Computed values

compound	symmetry	system	theory	volume [Å³/atom]	measured
trigonal Zr2Nb4C3	P-3m1, No. 164	-	PET-OMat-S (machine-learned potential)	15.2	-
SrHfBr2	P-3m1	-	PET-MAD-S 1.6 (machine-learned potential)	24.8	-
Fe2CoPd2Ni	Amm2	-1.5% uniaxial strain along [010]	PBE	12.8	-
Sr2MnReSb4	I-4m2	-	PET-OMat-S (machine-learned potential)	26.9	-
zinc-blende ZnSe	-	biaxially strained by +1% in the (001) plane	PET-OMat-S (machine-learned potential)	23.8	unstrained ZnSe (F-43m): volume 22.55 Å³/atom (diffraction)
rhombohedral ordered Mg0.5Zn0.5O	R-3m, No. 166	biaxially strained by -2% in the (0001) plane	rigid-ion Morse (force field)	9.0	-
Y3GaAl2N6	P3m1	-	PBEsol	14.2	-
HfNiSi2	Pmn21	+1.5% biaxial strain in the (001) plane	WC	14.1	-
ZrN	P63/mmc	+0.5% uniaxial strain along [0001]	r2SCAN	12.1	unstrained ZrN (Fm-3m): volume 11.99 Å³/atom (diffraction)
tetragonal niobium phosphide (NbP)	I41md, No. 109	biaxially strained by -1% in the (001) plane	PET-MAD-S 1.6 (machine-learned potential)	15.8	-
beta-tin monosulfide	-	-	rev-vdW-DF2	24.1	SnS (Pnma): volume 24.54 Å³/atom (diffraction)
trigonal MoSiC2	P3m1, No. 156	biaxially strained by +1% in the (10-10) plane	r2SCAN	11.8	-
stumpflite (PtSb)	-	biaxially strained by +2% in the (0001) plane	SCAN	20.9	unstrained PtSb (P63/mmc): volume 20.20 Å³/atom (diffraction)
Eu2Re3Ru	P63/mmc	-	PBE+U	19.3	-
NaCl-type zinc telluride	-	-	rSCAN	23.4	ZnTe (F-43m): volume 28.22 Å³/atom (diffraction)
monoclinic CuFeV2O7	C2, No. 5	biaxially strained by +0.8% in the (010) plane	SevenNet-l3i5 (machine-learned potential)	12.4	-
tetragonal TaSiAs	P4/nmm, No. 129	-	PET-OMAD-S (machine-learned potential)	15.8	volume 16.03 Å³/atom (diffraction)
orthorhombic Sr2SI2	Ibam, No. 72	-	MACE-MPA-0 (machine-learned potential)	40.2	-
orthorhombic Hg2ZnTe3	Imm2, No. 44	-	PBE	34.3	-
HfZrGe2Se8	C222	at 4 GPa	PBE	24.3	-
MnP-type chromium phosphide	-	biaxially strained by -0.75% in the (001) plane	r2SCAN	11.9	unstrained CrP (Pnma): volume 12.47 Å³/atom (diffraction)
cubic Sr3ZnO4	Pm-3m, No. 221	-	rigid-ion Morse (force field)	15.6	-
monoclinic Ni3Sn2Bi2	Cm, No. 8	+1% uniaxial strain parallel to [100]	PBEsol	19.0	-
trigonal WSTe	P3m1, No. 156	-	PBE+D3(BJ)	20.5	-